Computed values

| Crystal | Space group | Case | Theory | Remark | Static dielectric constant | expt. |
|---|---|---|---|---|---|---|
| Mg₂Sr₃BaAs₄ | Cm | +1.5% [001] uniaxial strain, lateral dimensions fixed | DFT (PBEsol) | doubtful | 16.5 | - |
| ZnS | P6₃mc | +3% equibiaxial strain in (0001), other strain components zero | DFT (PBEsol) | - | 9.8 | unstrained ZnS (F-43m): static permittivity 8.9 (300 K, oscillator fit to infrared reflectivity) |
| AlGaSrS₄ | P4/nbm | - | r2SCAN meta-GGA | - | 8.5 | - |
| Zn₃Mg₃S₂Se₂Te₂ | P1 | - | r2SCAN meta-GGA | - | 8.5 | - |
| MgLu2SiO6 | I4/m | - | r2SCAN meta-GGA | - | 34.9 | - |
| Zn₂Ag₄Si₂Se₃S₅ | P1 | - | DFT (PBEsol) | doubtful | 9.8 | - |
| beta-TaNO | P2₁/c | +2% equibiaxial strain in (001), other strain components zero | DFT (PBEsol) | - | 29.1 | - |
| PdSrH₄ | Immm | strained +1.5% in shear between [001] and [100] | r2SCAN meta-GGA | - | 11.4 | - |
| SnZrBa₂O₆ | Fm3̄m | at 4.5 GPa | DFT (PBEsol) | - | 25.6 | - |
| InAlGaB₂N₅ | Cm | (001)-plane biaxial strain: -1.6% | r2SCAN meta-GGA | - | 13.6 | - |
| LaSe₂ | Immm | - | r2SCAN+D3(BJ)-ATM | - | 14.6 | - |
| Al₄GaAs₅ | I4̄ | - | DFT (PBEsol) | - | 12.2 | - |
| Al₂InP₂As | Imm2 | - | DFT (PBEsol) | doubtful | 12.2 | - |
| lithium niobate-type ZnGeO₃ | - | uniaxial [112̄0] strain of +1% | DFT (PBEsol) | - | 19.3 | - |
| BaPbSO6 | P312 | - | DFT-LDA | - | 15.2 | - |
| RhAgRb₂H₆ | P3̄m1 | (0001)-plane biaxial strain: -4.5% | r2SCAN+D3(BJ)-ATM | - | 7.4 | - |
| Al₂Ge₄O₁₁ | P1̄ | - | r2SCAN+D3(BJ) | - | 5.8 | - |
| Pb₂MgS₂Se | I4/mmm | - | DFT (PBEsol) | doubtful | 74.0 | - |
| PbBe3TeSSe2 | Cm | - | DFT (PBEsol) | - | 13.8 | - |
| Ga₂AlP₂Sb | Cm | (100)-plane biaxial strain: -1% | DFT (PBEsol) | doubtful | 13.6 | - |
| Mg₃HgTe₂Se₂ | Cmm2 | - | r2SCAN meta-GGA | - | 10.6 | - |
| NaS | P-1 | on the lattice of NaSe | DFT (PBEsol) | - | 9.0 | - |
| zinc-blende MgTe | - | +2% [001] uniaxial strain, lateral dimensions fixed | r2SCAN meta-GGA | - | 7.4 | unstrained MgTe (β, wurtzite, P63mc): static permittivity 6.1 |
| defect stannite In₂ZnSe₄ | - | - | DFT (PBEsol) | doubtful | 11.8 | - |